Sr$_2$TiRuO$_6$ (P4/mmm, tetragonal), +1.5% equibiaxial strain in (001)
functional: PBE
atomic volume: 12.5 Å³ per atom

rock-salt nickel(II) oxide, -1.5% equibiaxial strain in (001)
functional: rev-vdW-DF2
remark: not the ground state
atomic volume: 8.8 Å³ per atom
observed: unstrained NiO (Fm-3m): volume 9.11 Å³/atom (diffraction)

WMoO$_6$, 2D slab, under an in-plane biaxial strain of +1.5%
functional: PBEsol+U
remark: doubtful
valence band maximum below the vacuum level: 7.88 eV

AlB$_3$P$_4$ (Imm2, orthorhombic)
functional: r2SCAN+D3(BJ)
average DOS within approximately ±0.4 eV of the Fermi level: 0.159 states/eV per atom

Ba2H3NO6 (P-62m)
functional: GW (G0W0 from PBE)
calculated direct gap E$_g$,dir: 6.062 eV

Pb$_2$Bi$_2$Se$_5$ (P$\bar{3}$m1, trigonal)
functional: rev-vdW-DF2
cell length a: 4.249 angstrom
lattice parameter c: 16.76 angstrom
crystallographic density D$_x$: 7.775 g cm⁻³
⟨d$_{NN}$⟩: 2.984 angstrom
observed: a = 4.22, c = 16.42 Å (Pb2Bi2Se5 type)

ScInO$_3$ (P6$_3$/mmc, hexagonal)
functional: PBE
crystallographic density D$_x$: 5.175 g cm⁻³
⟨d$_{NN}$⟩: 2.132 angstrom
cell length a: 3.519 angstrom
lattice parameter c: 12.43 angstrom
mean In-site bond distance (CN = 5): 2.092 angstrom

zinc-blende gallium antimonide (F$\bar{4}$3m, cubic), at 2 GPa
functional: PBE+D3
calculated direct gap E$_g$,dir: 0.376 eV
observed: GaSb (F-43m) at ambient pressure: band gap 0.67 eV (direct)